Task: estimate the r2SCAN meta-GGA result for CaNb₂O₆ (#162).
Answer: E_form -3.09 eV per atom
Measurements on CaNb2O6 (Pbcn) find a formation enthalpy of -2664 kJ/mol, or -3.068 eV/atom (powder, 298.15 K).

Q: What does r²SCAN+rVV10 give for AuBa₂Bi (#225)?
A: The E_form is -1.03 eV per atom.

Q: What does r²SCANh give for GaMgNO (#29)?
A: The E_form is -1.70 eV per atom.

Q: What does HSEsol give for Se₃Te₃ (#146)?
A: The E_form is 0.00 eV per atom.

Task: estimate the r2SCAN meta-GGA result for Bi₂Cs₃O₁₂V₃ (#9).
Answer: E_form -2.25 eV per atom

Task: estimate the r²SCAN+U result for FeNbO4 (Pmmn).
Answer: E_form -2.45 eV per atom

Q: What does r²SCAN+rVV10 give for Br₄Rb₂Zn (#11)?
A: The E_form is -1.63 eV per atom.

Q: What does r2SCAN meta-GGA give for CaCo2GeO6 (C2/m)?
A: The E_form is -1.94 eV per atom.